First-principles data

1. Sc4AgZn in P4/mmm: DFT (r2SCAN) e-ph resistivity at 300 K (I ∥ ab) 89.95 micro-ohm cm, ρph(300 K) along c 109.9 micro-ohm cm, electron-phonon coupling constant λ 0.598, electron MFP at 300 K 1.960 nm
2. Ti5Ru in Cmmm, under uniaxial strain of +3% in the [100] direction, other dimensions fixed: DFT (r2SCAN) (remark: without LO-TO splitting) top zone-centre optical mode 250 cm⁻¹
3. InGa3AlAs2Sb3 in Cm, at 3 GPa: hybrid DFT (HSE06) a 13.88 Å, b-axis length 4.198 Å, lattice constant c 10.32 Å, density 5.485 g cm⁻³, mean nearest-neighbor separation 2.526 Å, shortest In–neighbor distance in the first coordination shell 2.732 Å
4. MgPb2S3 in Immm: DFT (PBEsol) (remark: without LO-TO splitting) top zone-centre optical mode 249 cm⁻¹
5. Fe2TaGe in Fm-3m: RPA@PBEsol (remark: doubtful: it includes the strain energy of another functional's geometry) ΔHf -0.2 eV per atom
6. MgScPdSn in F-43m: HISS average volume per atom 19 Å3/atom
7. KAcPb2Se4 in I4/mmm: DFT (r2SCAN) ΔHf -1.4 eV per atom
8. CrPt4 in I4/m: hybrid DFT (HSE06) (remark: not the ground state) total magnetic moment per atom 0.6 Bohr magnetons per atom
9. B2NP in P-4m2, at 2 GPa: GFN1-xTB (tight binding) calculated smallest direct gap 3.253 eV
10. Cs2LiSb in F-43m: DD-RSH-CAM calculated VBM–CBM gap 1.5 eV
11. LaIrGa3 in I4mm: DFT (LDA) ΔHf -0.7 eV per atom
12. ScRh2Ge2 in I4/mmm: TM N(E) within ~0.4 eV of EF 0.480 states/eV per atom
13. KSiO2H in Cmcm: evGW0@r2SCAN calculated smallest direct gap 8.401 eV
14. alpha-Bi2SeO5: rVV10 average volume per atom 16 Å3/atom; vs measured: volume 15.91 Å³/atom (293 K, diffraction)
15. Pb4GeS4Se in R3m: hybrid DFT (HSE06) ΔHf -0.5 eV per atom
16. Pd2CuAl3 in P-3m1: EAM (force field) lowest ω_opt(Γ) (< 0 if imaginary) 43.63 cm⁻¹
17. PbB2SnO6 in R-3, +2% strain applied along the [0001] axis: DFT (r2SCAN) average volume per atom 12 Å3/atom
18. ordered Rb0.5K0.5LiSe in P4mm: PBEsol+D3(BJ) (remark: without LO-TO splitting) top zone-centre optical mode 400 cm⁻¹
19. Ti2WIn in P4/mmm, +3% strain applied along the [110] axis: PET-OMat-S (machine-learned potential) elastic strain energy 9.398 meV per atom, uniaxial stress σ (positive in tension) 5.620 GPa
20. Ta3GaB3 in Imm2: DFT (PBEsol) N(E) within ~0.4 eV of EF 0.366 states/eV per atom, VRH shear modulus G 105.3 GPa, modulus of elasticity (Hill average) 266.9 GPa, maximum zone-centre vibrational frequency of the computational cell 703.0 cm⁻¹, Hill-averaged Poisson ratio 0.268, aggregate compressional wave velocity VP 5.108 km s⁻¹
21. Zr2TaRh in P4/mmm: hybrid DFT (HSE06) (remark: without LO-TO splitting) top zone-centre optical mode 212 cm⁻¹
22. Rb2PbCl6 in P-3m1: DFT (r2SCAN) me* 0.58 m₀
23. La2AlSi2 in Immm: DFT (PBEsol) bulk elastic modulus 76 GPa
24. CaMgAu2 in C2/m: DFT (PBEsol) N(E) within ~0.4 eV of EF 0.438 states/eV per atom